Simulation summary

We ran DFT-HSE06 on Au1 Ge1 Te4 in C2/m and found that its theoretical band gap is 0.0 eV.

When ordered In0.8Ga0.2As0.2Sb0.8 in R3m is calculated with BEEF-vdW, the density of states within about 0.2 eV of the Fermi energy is 0.043 states/eV per atom.

When barium calcium oxide (Ba2CaO3) in Immm is calculated with DFT-r2SCAN, the ΔHf is -2.9 eV per atom.

We ran DFT-PBEsol on Ca1 Cd1 Cl2 O2 Pb1 in Cm and found that its relative permittivity εr (electronic contribution, averaged over directions) is 4.354 and its direction-averaged n(0) is 2.087.

When K3NaN4F2 in Cm is calculated with DFT-r2SCAN (remark: without LO-TO splitting), the maximum zone-center phonon frequency (no LO-TO splitting) is 1938 1/cm.

We ran rVV10 on ordered Hf0.25Zr0.75S0.25Se1.75 in P3m1 (remark: without LO-TO splitting) and found that its maximum zone-center phonon frequency (no LO-TO splitting) is 298 1/cm.

We ran DFT-HSE06 on half-Heusler ScPtSb in F-43m ((110) plane strained biaxially by -3%, remaining dimensions unchanged) and found that its theoretical smallest direct gap is 1.704 eV.

When Se2 Ta1 Te2 Zr1 in P3m1 is calculated with SCAN+rVV10, the density of states within about 0.2 eV of the Fermi energy is 0.514 states/eV per atom.

We ran BEEF-vdW on ZnAl2SiN4 in I-42m (remark: without LO-TO splitting) and found that its maximum zone-center phonon frequency (no LO-TO splitting) is 802 1/cm.

When titanium tantalum nitride (TiTaN) in P4/mmm is calculated with DFT-r2SCAN, the ΔHf is -1.2 eV per atom.

We ran DFT-HSE06 on Lu2 Mg1 O6 Si1 in R-3 and found that its theoretical smallest direct gap is 6.968 eV.

When the Sr-Ir-Zn-Ga compound SrIrZnGa in R3m is calculated with HISS, the theoretical band gap is 0.0 eV.

When hafnium tantalum oxide (Hf3TaO) in Pm-3m (uniaxially strained by +3% along [110]) is calculated with DFT-HSE06, the density of states within about 0.2 eV of the Fermi energy is 0.358 states/eV per atom, the E_strain is 12.43 meV atom⁻¹ and the σ (uniaxial, tension positive) is 7.329 GPa.

We ran PBEsol+D3(BJ) on B2NP in Pmn21 (at 9 GPa) and found that its average volume per atom is 8 Å³ per atom.

We ran DFT-PBEsol on ordered Hg0.25Mg0.75S0.5Te0.5 in P3m1 and found that its average volume per atom is 28 Å³ per atom.

We ran PBEsol on HSE06 bands with spin–orbit coupling on ordered Ga0.5Al0.5Se0.5S0.5 in P3m1 and found that its μh (⊥ c, 300 K) is 14.68 cm2/V·s, its c-axis μp at 300 K is 127.1 cm2/V·s, its mean in-plane hole mobility at 300 K (plane of strain) is 14.68 cm2/V·s and its μh,⊥ (⊥ to strained plane, T = 300 K) is 127.1 cm2/V·s.

We ran DFT-r2SCAN on the Ti-Pb compound Ti5Pb in Cmmm (remark: without LO-TO splitting) and found that its maximum zone-center phonon frequency (no LO-TO splitting) is 282 1/cm.

Experiment gives GaN (F-43m) a band gap of 3.3 eV (zincblende, 0 K, direct). We ran DFT-HSE06 on cubic GaN and found that its theoretical band gap is 3.0 eV.

When cesium cadmium antimonide (CsCdSb) in P4/nmm (at the lattice parameters of CsCdAs) is calculated with DFT-HSE06 (remark: doubtful), the theoretical smallest direct gap is 0.362 eV.

When the Li-Al compound Li8Al in I4/mmm is calculated with SevenNet-l3i5 (machine-learned potential) (remark: doubtful: it relaxed to a cell whose proportions differ from the given one's by over 8%; without LO-TO splitting), the maximum zone-center phonon frequency (no LO-TO splitting) is 334 1/cm.

When Sc3GeSe2 in Immm (-3% uniaxial strain along [100]) is calculated with DFT-r2SCAN, the average volume per atom is 20 Å³ per atom.

We ran RPA@r2SCAN on potassium zirconium hydride (K2ZrH6) in P-62m and found that its ΔHf is -0.4 eV per atom.

Experimentally, unstrained HfSe2 (1T, P-3m1) has a smallest direct gap of 2.02 eV (reflectivity). We ran TPSSh on 1T-HfSe2 in P-3m1 (-0.5% uniaxial strain along [0001]) and found that its theoretical smallest direct gap is 2.074 eV.

We ran PET-OMAD-S (machine-learned potential) on SnGe3 in R3m (+1.5% biaxial strain in the (0001) plane) and found that its E_strain is 3.963 meV atom⁻¹ and its ⟨σ∥⟩ (tension positive) is 1.643 GPa.